{"compound": "hexagonal Ca2Mg3Zn", "space_group": "P63/mmc", "system": "(10-10) surface plane, 10.6 Å film", "method": "HSE", "theoretical Eg [eV]": 0.00}
{"compound": "tetragonal Sc2Cu2Sn", "space_group": "P4/mbm", "method": "HSE", "theoretical Eg [eV]": 0.00}
{"compound": "monoclinic RbBS3", "space_group": "P21/c", "system": "(0 0 1) surface plane, 8.4 Å film", "method": "r2SCAN+D3(BJ)", "theoretical Eg [eV]": 2.56}
{"compound": "rhombohedral Au2AgZn4", "space_group": "R-3m", "system": "(0001) surface plane, 20.7 Å film", "method": "GGA-PBEsol", "theoretical Eg [eV]": 0.00}
{"compound": "orthorhombic Ti6RuCu5", "space_group": "Cmm2", "system": "(0 1 0) surface plane, 13.1 Å film", "method": "HSE", "theoretical Eg [eV]": 0.00}
{"compound": "EuNiGe3", "space_group": "I4mm", "system": "(100) surface, 8.6 Å film", "method": "HSE", "theoretical Eg [eV]": 0.00, "observed": "bulk EuNiGe3 (I4mm): band gap = 0 eV (metallic, no gap)"}
{"compound": "tetragonal Ag3Cu7", "space_group": "P4/mmm", "system": "(1 1 0) surface plane, 4.0 Å film", "method": "HSE12s", "theoretical Eg [eV]": 0.00}
{"compound": "tetragonal CaRuIrSi2", "space_group": "I-4m2", "system": "(1 0 0) surface plane, 8.2 Å film", "method": "HSE12s", "theoretical Eg [eV]": 0.00}
{"compound": "monoclinic BaPt2Sb2", "space_group": "C2/m", "method": "r2SCAN+rVV10+SOC", "theoretical Eg [eV]": 0.00, "observed": "band gap = 0 eV (monoclinic variant of CaBe2Ge2 type, a metal, no gap)"}
{"compound": "monoclinic Y2OS2", "space_group": "P21/c", "system": "(0 0 1) surface plane, 10.1 Å film", "method": "GAM", "theoretical Eg [eV]": 2.73}
{"compound": "tetragonal Hf2Au2In", "space_group": "P42/mnm", "system": "(1 0 1) surface plane, 10.2 Å film", "method": "HISS", "theoretical Eg [eV]": 0.00}
{"compound": "orthorhombic K2BrClF2", "space_group": "Fmm2", "method": "evGW0@r2SCAN", "theoretical Eg [eV]": 6.41}
{"compound": "hexagonal V4SnC2Se", "space_group": "P-6m2", "method": "GGA-PBEsol", "theoretical Eg [eV]": 0.00}
{"compound": "tetragonal SrCuCrAs2", "space_group": "I-4m2", "system": "(1 0 0) surface plane, 8.0 Å film", "method": "PBEsol+DMFT", "theoretical Eg [eV]": 0.00}
{"compound": "SrCoTeO5", "space_group": "C2/c", "system": "(110) surface, 10.4 Å film", "method": "r2SCAN+rVV10", "theoretical Eg [eV]": 1.29}
{"compound": "rhombohedral Co3Pt3Ni", "space_group": "R3m", "system": "(11-20) surface plane, 4.0 Å film", "method": "r²SCAN", "theoretical Eg [eV]": 0.00}